DFT-r2SCAN run on monoclinic Sc5AlN6 (#12), +0.75% uniaxial strain along [100] finished: cell parameter a = 16.41 Å, unit-cell parameter b = 3.137 Å, length of lattice vector c = 5.447 Å, density ρ = 4.218 g/cm3, ⟨dNN⟩ = 2.195 Å, smallest first-neighbour distance of scandium = 2.208 Å
revPBE run on cubic NbCo2 (#227), -0.5% biaxial strain in the (111) plane finished: DOS within ~0.2 eV of EF = 1.545 states/eV per atom
DFT-r2SCAN run on rhombohedral ordered In0.5Ga0.5P0.5As0.5 (#160), +2.4% biaxial strain in the (0001) plane finished: energy relative to the unstrained structure = 12.55 meV atom⁻¹, mean in-plane stress (negative in compression) = 3.309 GPa
DFT-PBEsol run on InAlBN3 (Cm) finished: CBM effective mass = 0.31 m0
PET-MAD-S 1.6 (machine-learned potential) run on tetragonal CsKAgScCl6 (#129) finished: formation enthalpy = -2.07 eV/atom
DFT-PBE run on CaF2-type CoSi2 finished: average volume per atom = 12.9 Å^3/atom [measured: volume = 12.87 Å³/atom (diffraction)]
HSEsol run on trigonal Ba3SrTa2O9 (#164), +1.6% biaxial strain in the (11-20) plane finished: calculated VBM–CBM gap = 4.91 eV
DFT-PBEsol run on hexagonal Mn3Sn (#194), +1% biaxial strain in the (0001) plane finished: relative change in the (0001) interplanar spacing = -0.552 %
DFT-PBEsol run on La2ScAlO6 (P-6m2) finished: calculated VBM–CBM gap = 3.17 eV
DFT (LDA) run on WPI, 2D sheet, -3% biaxial strain in its plane (remark: doubtful) finished: E_vac − EF = 3.16 eV
DFT-PBE run on HfTi6C7 (R-3m), -4.5% biaxial strain in the (0001) plane, other dimensions held finished: DOS within ~0.4 eV of EF = 0.157 states/eV per atom, energy relative to the unstrained structure = 89.62 meV atom⁻¹, mean in-plane stress (negative in compression) = -33.12 GPa
DFT-PBE run on rhombohedral BaHfH6 (#166) finished: DOS within ~0.2 eV of EF = 0.077 states/eV per atom